- SiS<sub>2</sub> (silicon disulfide) (space group P6<sub>3</sub>/mmc, No. 194): LDA volume 17 Å³/atom; vs experiment: SiS2 (I-42d): volume 21.34 Å³/atom (diffraction)
- In<sub>2</sub>GaYN<sub>4</sub> (space group Pm, No. 6): LDA mean electron mass 0.12 m_e